orthorhombic Tl2PbO2 (No. 63) / r2SCAN+rVV10 / energy of formation -0.90 eV per atom
orthorhombic CaMgZrO4 (No. 26) / DFT-r2SCAN / volume 11.7 Å³ per atom
HgTe (Cmce) / r2SCAN+rVV10 / volume 32.1 Å³ per atom [measured: HgTe (F-43m): volume 33.85 Å³/atom (diffraction)]
rhombohedral Cu6PS5Br (No. 161) / DFT-HSE06 / net moment 0.00 μB per atom